orthorhombic GeTeSe4 in No. 65, pressure: 1.5 GPa by HSE06 => calculated bandgap energy 0.0 eV
monoclinic Hf2CrN3 in No. 12, C2/m-type ordering by LDA => calculated bandgap energy 0.0 eV
monoclinic copper germanium selenide in No. 8 by HSE06 => calculated bandgap energy 0.0 eV; vs experiment: Cu2GeSe3 (Imm2): band gap 0.8 eV (thermal gap)
rhombohedral Zr3PtS8 in No. 166 by HSE06@PBE => calculated bandgap energy 1.2 eV
1T-hafnium(IV) selenide, under +1.5% shear between [11-20] and [0001] by GW (G0W0@PBE) => calculated bandgap energy 0.9 eV; vs experiment: unstrained HfSe2 (1T octahedral layered, P-3m1): band gap 1.13 eV
orthorhombic VWO5 in No. 31, alternating spin-up and spin-down (001) planes by PBE => calculated bandgap energy 0.0 eV
hexagonal CsMgCl3 in P63/mmc, +1% biaxial strain in the (0001) plane by PBE0@PBE => calculated bandgap energy 7.1 eV; vs experiment: unstrained CsMgCl3 (P63/mmc): band gap 8.5 eV
BAlAsSb in P3m1 by HSE06 => calculated bandgap energy 0.0 eV